With MACE-MPA-0 (machine-learned potential), we obtain for HfIr2Si2 (hafnium iridium silicide) [I4/mmm] a lowest zone-center optical phonon frequency (negative if imaginary) of 20.47 cm⁻¹.
With PET-MAD-S 1.6 (machine-learned potential), we obtain for Sr3Sc2O5S [P4/mmm] (+0.75% biaxial strain in the (001) plane) a strain energy per atom of 1.295 meV atom⁻¹ and a mean in-plane stress σ_∥ (positive = tensile) of 1.701 GPa.
With MACE-MPA-0 (machine-learned potential), we obtain for LiLa2AuO2Se2 [P-4m2] (+2.4% biaxial strain in the (001) plane) a mean atomic volume of 19.8 Å³ per atom.
Calculations on Ca2SiSe2S2 [Cc] with EV93 yield a hole effective mass (harmonic mean over directions) of 1.265 m_e.
With DFT-HSE06, we obtain for Ag2CdSnTe4 (silver cadmium tin telluride) [I-42m] a calculated band-gap energy of 0.61 eV.
With r²SCAN0, we obtain for BaPdTe (barium palladium telluride) [F-43m] a mean atomic volume of 30.2 Å³ per atom.
With r²SCAN+SOC, we obtain for α-NaFeO2 (remark: not the ground state) a net magnetization of 1.25 μ_B/atom. Experiment gives it a saturation moment per atom of 1.25 μB (in a saturating field, pulsed-field magnetization to 25 T).
With DFT-r2SCAN, we obtain for the Zn-Ti-Ta compound ZnTiTa [P4/nmm] a D(E) averaged from about 0.2 eV below to about 0.2 eV above E_F of 0.685 states/eV per atom, a direction-averaged Drude plasma frequency of 4.188 eV, a bare in-plane plasma frequency ω_p,ab of 4.837 eV, a ħω_p,c of 2.414 eV, an orientationally averaged ρλ figure of merit of 12.02 10⁻¹⁶ Ω m² and an ab-plane ρ × λ of 9.232 10⁻¹⁶ Ω m².
With DFT-PBEsol, we obtain for Ga3PAsSb [Cm] a mean atomic volume of 23.6 Å³ per atom.
With DFT-r2SCAN, we obtain for the Pt-Al compound Pt2Al [Cmc21] (on the lattice of Ni2Al) a mean nearest-neighbour (NN) spacing of 2.376 Å and an average distance from the Pt site to its first coordination shell of 2.527 Å.
Calculations on wurtzite AlN with PET-OMAD-S (machine-learned potential) yield a mean atomic volume of 10.5 Å³ per atom. Experimentally, it has a volume of 10.43 Å³/atom (diffraction).
With DFT-HSE06, we obtain for Ga5Al2As4Sb3 [R3m] (-1% biaxial strain in the (10-10) plane) a calculated band-gap energy of 0.28 eV.
With vdW-DF-cx, we obtain for ZrTiSi2O8 [I-4m2] a mixing enthalpy with respect to I41/amd ZrSiO4 and I41/amd TiSiO4 of 22.07 meV atom⁻¹.
Calculations on the Mg-Ni-Zn compound MgNi2Zn3 [P6/mmm] (on the lattice of MgPd2Zn3) with PET-OMat-S (machine-learned potential) yield a lowest zone-center optical phonon frequency (negative if imaginary) of 63.96 cm⁻¹.
With DFT-r2SCAN, we obtain for the Mg-Hf-Zr compound Mg3Hf4Zr2 [P-1] (at 3 GPa) a longest Mg–neighbour distance in the first coordination sphere of 3.196 Å and a relative volume change of -3.508 %.
With MACE-MPA-0 (machine-learned potential), we obtain for the Zr-Mo-Pd compound Zr2MoPd [P4/mmm] an arithmetic mean of the Voigt and Reuss shear moduli of 52.67 GPa, a Young's modulus (Voigt–Reuss–Hill average) of 141.4 GPa, an elastic constant C11 of 250.2 GPa, an elastic constant C12 of 100.2 GPa, an elastic constant C13 of 105.1 GPa and an elastic constant C33 of 229.8 GPa.